Calculated properties

Zr5Ga2Sb2 (space group Cmce, no. 64) | DFT (r2SCAN) | rigidity modulus 41 GPa | E 108 GPa
Tc2Al (space group I4/mmm, no. 139) | DFT (r2SCAN) | rigidity modulus 133 GPa | E 338 GPa
TiFeAl2 (space group I4/mmm, no. 139) | DFT (r2SCAN) | rigidity modulus 37 GPa | E 101 GPa
B6P (space group R-3m) | DFT (r2SCAN) | rigidity modulus 203 GPa | E 460 GPa; vs lab value: shear modulus = 205 GPa (polycrystal, derived from nanoindentation modulus and X-ray bulk modulus), Young's modulus = 454 GPa (polycrystal, nanoindentation)
Fe3PS6 (space group Cm) | r2SCAN+rVV10 | rigidity modulus 12 GPa | E 31 GPa
Fe3Rh4In (space group P4/mmm) | DFT (r2SCAN) | rigidity modulus 82 GPa | E 216 GPa
Ti5B4S3 (space group P-6m2, no. 187) | DFT (PBEsol) | rigidity modulus 172 GPa | E 403 GPa
YZrFe3Al (space group P6_3mc, no. 186) | DFT (r2SCAN) | rigidity modulus 69 GPa | E 169 GPa